Computed values

compound	space group	case	method	remark	result	experimental value
α-Ga2O3	R-3c	-	WC	-	calculated smallest direct gap 2.665 eV	smallest direct gap = 5.3 eV (α (corundum))
wurtzite CdTe	P63mc	+3% biaxial strain in the (0001) plane	PET-OMat-S (machine-learned potential)	-	energy relative to the unstrained cell 12.64 meV/atom; mean in-plane stress, positive in tension 1.803 GPa	-
hexagonal NiMg₂	#180	-2% uniaxial strain along [0001]	PET-OMat-S (machine-learned potential)	-	volume 16.8 Å³/atom	unstrained NiMg2 (P6222): volume = 17.17 Å³/atom (diffraction)
GeSnO₄	#164	at 2 GPa	SevenNet-0 (machine-learned potential)	-	volume 24.6 Å³/atom	-
lithium palladium chromium fluoride (LiPdCrF₆)	#163	-	PBE+U	-	volume 12.0 Å³/atom	-
intermetallic GdAg₃Ga₆Al	#167	-	PBE+U	-	largest spin moment on one atom 6.940 μB	-
ZnSiN₂	#156	-	PET-OMAD-S (machine-learned potential)	-	energy of formation -0.62 eV/atom	-
rocksalt BaSe	-	-	PBEsol	without LO-TO splitting	top optical phonon 108 cm-1	highest zone-centre phonon = 100 cm⁻¹ (infrared reflection TO mode)
tantalum niobium sulfide (TaNb₃S₈)	#10	-	PBE+D3(BJ)	-	shortest distance from S to its first shell of neighbours 2.459 Å; longest distance from S to its first shell of neighbours 2.471 Å	-
BiSb₃Te₆	-	two-dimensional (2D) nanosheet, +1% biaxial strain in its plane	PBE	-	ionization energy 5.16 eV	-
Si₅C₃Ge₂	#44	at 1.5 GPa	PBE	-	density of states within about 0.2 eV of the Fermi level 0.177 states/eV per atom	-
MnSnO3	R3c	-4.5% biaxial strain in the (0001) plane	PBE	-	calculated band gap 0.00 eV	-
Li₃PS₄	#121	-	GLLB-SC	-	mean electron mass 1.30 m_e	-
intermetallic ErFe₅Sn	#62	-	PBE	-	lattice constant a 8.124 Å; lattice constant b 4.963 Å; lattice constant c 10.36 Å	-
indium telluride (InTe)	#225	-	WC	-	density of states within about 0.2 eV of the Fermi level 0.462 states/eV per atom	-
Ti3N2O3	Cmc21	+2.4% biaxial strain in the (001) plane	PBEsol	-	calculated smallest direct gap 1.747 eV	-
PbSiSb₂	#160	at 1 GPa	rev-vdW-DF2	-	mean Fermi velocity 8.529 10⁵ m/s	-
lithium chloride (LiCl)	#221	-	r²SCAN	-	energy of formation -1.77 eV/atom	LiCl (NaCl structure, Fm-3m): formation enthalpy = -96 kcal/mol (298 K)
potassium lithium bismuth oxide (KLi₆BiO₆)	#166	+1% uniaxial strain along [1-100]	PBE+D4	-	calculated smallest direct gap 1.446 eV	-
Pb₃Se₂Te	#15	-	MACE-MPA-0 (machine-learned potential)	-	volume 32.0 Å³/atom	-
spinel-type AlFe₂O₄	-	+1.5% biaxial strain in the (111) plane	CHGNet 0.3.0 (machine-learned potential)	doubtful: the cells may differ in a second way, such as a distortion that only some of them made, so their differences needn't come from the stated change	volume 10.6 Å³/atom	-
MnSn2	I4/mcm	+1% uniaxial strain along [100]	PBE	-	lattice constant c 5.392 Å; density 8.146 g/cm³; mean distance to the nearest neighbour 2.779 Å; shortest distance from Sn to its first shell of neighbours 2.821 Å; longest distance from Sn to its first shell of neighbours 3.529 Å; mean transverse strain -0.128 %	unstrained MnSn2 (CuAl2 (C16) type, I4/mcm): c = 5.436 Å (X-ray diffraction)
calcium rhodium oxide (CaRh₂O₄)	#227	+1.5% shear strain between [001] and [110]	PBE	doubtful	hole mass (harmonic mean over directions) 2.304 m_e	-
Pt₆Ge₂Si	#174	-	PBEsol	-	density of states within about 0.2 eV of the Fermi level 0.200 states/eV per atom; shear modulus (Hill average) 39.89 GPa; Young's modulus (Hill average) 112.7 GPa; elastic constant C11 254.4 GPa; elastic constant C12 206.3 GPa; elastic constant C13 196.5 GPa	-
GeBi₃SbTe₇	#156	-	LDA	doubtful: the gap is so narrow that the bands may be inverted	hole mass (harmonic mean over directions) 0.076 m_e	-
PtNi3Si4	Pm	-	PBEsol	-	energy of formation -0.62 eV/atom	-
AlBNP	P3m1	-3% biaxial strain in the (0001) plane, other dimensions held	r²SCAN	-	calculated smallest direct gap 1.769 eV	-
cubic MnCsF₃	-	-	LDA	not the ground state	largest spin moment on one atom 4.905 μB	ordered moment = 4.77 μB (for Mn, 10 K, neutron powder diffraction)
K₂GeAs₂	#72	+3% biaxial strain in the (001) plane	MACE-MPA-0 (machine-learned potential)	-	energy relative to the unstrained cell 8.906 meV/atom; mean in-plane stress, positive in tension 1.357 GPa	-
barium titanium ruthenium oxide (Ba₂TiRuO₆)	#123	-	SevenNet-0 (machine-learned potential)	-	shear modulus (Hill average) 74.63 GPa; Young's modulus (Hill average) 191.9 GPa; elastic constant C11 263.1 GPa; elastic constant C12 94.31 GPa; elastic constant C13 104.5 GPa; elastic constant C33 213.1 GPa	-
rutile-type CaBr₂	-	-	PBE+D3(BJ)	-	volume 33.1 Å³/atom	CaBr2 (Pnnm): volume = 32.74 Å³/atom (diffraction)
ReSeTe	#186	-	PBE+D3(BJ)	-	volume 21.2 Å³/atom	-